DFT results

According to r2SCAN, WFeSi in F-43m, cubic has a linear pressure coefficient of E_g of -3.7 meV/GPa, a calculated slope of E_g versus the natural logarithm of volume of 0.92 eV, a calculated volume deformation potential of the minimum direct band gap of -0.97 eV and a hydrostatic bulk modulus of 251 GPa.

At the r²SCAN+U level, CoRhF6 in P-1, triclinic shows a linear pressure coefficient of E_g of -23.4 meV/GPa, a calculated slope of E_g versus the natural logarithm of volume of 0.84 eV, a calculated volume deformation potential of the minimum direct band gap of 1.12 eV, a volume scaling exponent of the magnetic moment of 0.09 and a hydrostatic bulk modulus of 35.8 GPa.

At the r2SCAN level, Ba5Nb2O10 in Cmc21 shows a linear pressure coefficient of E_g of -53.2 meV/GPa, a calculated slope of E_g versus the natural logarithm of volume of 3.68 eV, a calculated volume deformation potential of the minimum direct band gap of 3.13 eV and a hydrostatic bulk modulus of 69.2 GPa.

At the r²SCAN+U level, Ba2MnTaO6 in C2/c shows a linear pressure coefficient of E_g of -15.1 meV/GPa, a calculated slope of E_g versus the natural logarithm of volume of 2.22 eV, a calculated volume deformation potential of the minimum direct band gap of 2.60 eV, a volume scaling exponent of the magnetic moment of 0.29 and a hydrostatic bulk modulus of 147 GPa.

At the r²SCAN+U+rVV10 level, MnGeBr4 in C2/m, monoclinic shows a linear pressure coefficient of E_g of -53.8 meV/GPa, a calculated slope of E_g versus the natural logarithm of volume of 1.03 eV, a calculated volume deformation potential of the minimum direct band gap of 0.93 eV, a volume scaling exponent of the magnetic moment of 0.01 and a hydrostatic bulk modulus of 19.1 GPa.

According to r²SCAN+rVV10, C18H14MnN8O4 in P-1, triclinic has a linear pressure coefficient of E_g of -222 meV/GPa, a calculated slope of E_g versus the natural logarithm of volume of 2.36 eV, a calculated volume deformation potential of the minimum direct band gap of 2.44 eV, a volume scaling exponent of the magnetic moment of -0.05 and a hydrostatic bulk modulus of 10.6 GPa.

At the r2SCAN level, CaSn(PO4)2 in C2/m shows a linear pressure coefficient of E_g of 66.1 meV/GPa, a calculated slope of E_g versus the natural logarithm of volume of -4.51 eV, a calculated volume deformation potential of the minimum direct band gap of -4.46 eV and a hydrostatic bulk modulus of 68.2 GPa.

At the r²SCAN+rVV10 level, C24H24N4O4Si in P-1, triclinic shows a linear pressure coefficient of E_g of -73.5 meV/GPa, a calculated slope of E_g versus the natural logarithm of volume of 0.88 eV, a calculated volume deformation potential of the minimum direct band gap of 0.86 eV and a hydrostatic bulk modulus of 12.0 GPa.

At the r2SCAN level, CaLa2O4 in Pnma, orthorhombic shows a linear pressure coefficient of E_g of -31.3 meV/GPa, a calculated slope of E_g versus the natural logarithm of volume of 3.01 eV and a hydrostatic bulk modulus of 95.9 GPa.

According to r²SCAN+rVV10, RbKSb2S4 in C2, monoclinic has a linear pressure coefficient of E_g of -86.9 meV/GPa, a calculated slope of E_g versus the natural logarithm of volume of 1.44 eV, a calculated volume deformation potential of the minimum direct band gap of 2.10 eV and a hydrostatic bulk modulus of 16.6 GPa.

According to r2SCAN, Y3Mg2TiS8 in R-3m has a linear pressure coefficient of E_g of -23.7 meV/GPa, a calculated slope of E_g versus the natural logarithm of volume of 1.63 eV, a calculated volume deformation potential of the minimum direct band gap of 0.57 eV, a volume scaling exponent of the magnetic moment of 0.23 and a hydrostatic bulk modulus of 69.0 GPa.

At the r²SCAN+rVV10 level, C12H12O6P2Pb in C2/c shows a linear pressure coefficient of E_g of -128 meV/GPa, a calculated slope of E_g versus the natural logarithm of volume of 2.38 eV, a calculated volume deformation potential of the minimum direct band gap of 1.91 eV and a hydrostatic bulk modulus of 18.5 GPa.

At the r²SCAN+rVV10 level, SrMn2Sb2 in P-3m1, trigonal shows a linear pressure coefficient of E_g of -48.6 meV/GPa, a calculated slope of E_g versus the natural logarithm of volume of 2.25 eV, a calculated volume deformation potential of the minimum direct band gap of 1.84 eV, a volume scaling exponent of the magnetic moment of 0.21 and a hydrostatic bulk modulus of 46.3 GPa.

At the r²SCAN+rVV10 level, C2H12GaN2O11P3 in Cc shows a linear pressure coefficient of E_g of 125 meV/GPa, a calculated slope of E_g versus the natural logarithm of volume of -5.26 eV, a calculated volume deformation potential of the minimum direct band gap of -5.35 eV and a hydrostatic bulk modulus of 42.0 GPa.

At the r2SCAN level, AgMgRuF6 in P-31c, trigonal shows a linear pressure coefficient of E_g of -31.4 meV/GPa, a calculated slope of E_g versus the natural logarithm of volume of 1.61 eV, a calculated volume deformation potential of the minimum direct band gap of 1.61 eV, a volume scaling exponent of the magnetic moment of 0.08 and a hydrostatic bulk modulus of 51.3 GPa.

At the r²SCAN+U level, Bi2NiSnO6 in P21/c, monoclinic shows a linear pressure coefficient of E_g of 14.2 meV/GPa, a calculated slope of E_g versus the natural logarithm of volume of -2.26 eV, a calculated volume deformation potential of the minimum direct band gap of -2.48 eV, a volume scaling exponent of the magnetic moment of 0.00 and a hydrostatic bulk modulus of 160 GPa.

According to r2SCAN, ZnScInS4 in Imma, orthorhombic has a linear pressure coefficient of E_g of -16.0 meV/GPa, a calculated slope of E_g versus the natural logarithm of volume of 1.28 eV, a calculated volume deformation potential of the minimum direct band gap of 1.28 eV and a hydrostatic bulk modulus of 79.9 GPa.

In the lab, ZrMo2O8 (C2/m) shows a bulk modulus of 19.1 GPa (δ). According to r²SCAN+rVV10, ZrMo2O8 in C2/m has a linear pressure coefficient of E_g of -33.3 meV/GPa, a calculated slope of E_g versus the natural logarithm of volume of 0.69 eV, a calculated volume deformation potential of the minimum direct band gap of 0.36 eV and a hydrostatic bulk modulus of 20.7 GPa.

According to r²SCAN+rVV10, C20H10O18Sm2 in P-1, triclinic (remark: 4f levels left out) has a linear pressure coefficient of E_g of 30.7 meV/GPa, a calculated slope of E_g versus the natural logarithm of volume of -1.37 eV, a calculated volume deformation potential of the minimum direct band gap of -1.62 eV and a hydrostatic bulk modulus of 44.7 GPa.

According to r²SCAN+rVV10, C8H11Cl2CuN2 in P-1, triclinic has a linear pressure coefficient of E_g of -14.6 meV/GPa, a calculated slope of E_g versus the natural logarithm of volume of 0.24 eV, a calculated volume deformation potential of the minimum direct band gap of 0.15 eV and a hydrostatic bulk modulus of 16.7 GPa.

At the r²SCAN+U level, Ni2Fe3V(PO4)6 in R3, rhombohedral shows a linear pressure coefficient of E_g of 20.3 meV/GPa, a calculated slope of E_g versus the natural logarithm of volume of -2.91 eV, a calculated volume deformation potential of the minimum direct band gap of -2.84 eV, a volume scaling exponent of the magnetic moment of 0.03 and a hydrostatic bulk modulus of 143 GPa.

At the r²SCAN+rVV10 level, ZnIn2TeS3 in P2/m, monoclinic shows a linear pressure coefficient of E_g of 25.4 meV/GPa, a calculated slope of E_g versus the natural logarithm of volume of -0.85 eV, a calculated volume deformation potential of the minimum direct band gap of -0.84 eV and a hydrostatic bulk modulus of 33.7 GPa.

Experimentally, As2S3 (P21/c) has a pressure slope of the gap of -140 meV/GPa (from the optical gap) and a bulk modulus of 13.3 GPa (monoclinic alpha (orpiment), 300 K, high-pressure powder XRD). According to r²SCAN+rVV10, orpiment (As2S3) has a linear pressure coefficient of E_g of -169 meV/GPa, a calculated slope of E_g versus the natural logarithm of volume of 2.57 eV, a calculated volume deformation potential of the minimum direct band gap of 2.15 eV and a hydrostatic bulk modulus of 15.2 GPa.

According to r2SCAN, HfTiFe2Ir2Ga2 in P-4m2, tetragonal has a linear pressure coefficient of E_g of 1.2 meV/GPa, a calculated slope of E_g versus the natural logarithm of volume of -0.27 eV, a calculated volume deformation potential of the minimum direct band gap of -0.29 eV and a hydrostatic bulk modulus of 224 GPa.

According to r²SCAN+U, CrWMoO6 in P-31c, trigonal has a linear pressure coefficient of E_g of -19.6 meV/GPa, a calculated slope of E_g versus the natural logarithm of volume of 3.75 eV, a calculated volume deformation potential of the minimum direct band gap of 3.55 eV, a volume scaling exponent of the magnetic moment of 0.11 and a hydrostatic bulk modulus of 191 GPa.

At the r2SCAN level, Ca2Ga2O5 in Ima2, orthorhombic shows a linear pressure coefficient of E_g of 38.2 meV/GPa, a calculated slope of E_g versus the natural logarithm of volume of -5.53 eV, a calculated volume deformation potential of the minimum direct band gap of -5.53 eV and a hydrostatic bulk modulus of 145 GPa.

According to r²SCAN+U, BiCoO(AsO4) in P-1 has a linear pressure coefficient of E_g of -3.3 meV/GPa, a calculated slope of E_g versus the natural logarithm of volume of 0.22 eV, a calculated volume deformation potential of the minimum direct band gap of 0.38 eV, a volume scaling exponent of the magnetic moment of 0.01 and a hydrostatic bulk modulus of 66.6 GPa.

At the r²SCAN+U level, NiVSbO6 in P-31c, trigonal shows a linear pressure coefficient of E_g of -12.7 meV/GPa, a calculated slope of E_g versus the natural logarithm of volume of 1.85 eV, a calculated volume deformation potential of the minimum direct band gap of 1.93 eV, a volume scaling exponent of the magnetic moment of 0.02 and a hydrostatic bulk modulus of 146 GPa.

At the r²SCAN+rVV10 level, Ba2Hf3S8 in C2/m, monoclinic shows a linear pressure coefficient of E_g of -13.9 meV/GPa, a calculated slope of E_g versus the natural logarithm of volume of 0.75 eV, a calculated volume deformation potential of the minimum direct band gap of 1.58 eV and a hydrostatic bulk modulus of 54.2 GPa.

At the r²SCAN+U level, CuFeCr2O7 in P1, triclinic shows a linear pressure coefficient of E_g of -18.8 meV/GPa, a calculated slope of E_g versus the natural logarithm of volume of 1.76 eV, a calculated volume deformation potential of the minimum direct band gap of -0.11 eV, a volume scaling exponent of the magnetic moment of 0.01 and a hydrostatic bulk modulus of 93.5 GPa.

At the r²SCAN+rVV10 level, Ba8As5F in I-4, tetragonal shows a linear pressure coefficient of E_g of -22.1 meV/GPa, a calculated slope of E_g versus the natural logarithm of volume of 0.69 eV, a calculated volume deformation potential of the minimum direct band gap of 0.61 eV and a hydrostatic bulk modulus of 31.1 GPa.

According to r2SCAN, Gd4Hf3O12 in P-1 has a linear pressure coefficient of E_g of 4.0 meV/GPa, a calculated slope of E_g versus the natural logarithm of volume of -0.68 eV, a volume scaling exponent of the magnetic moment of 0.02 and a hydrostatic bulk modulus of 169 GPa.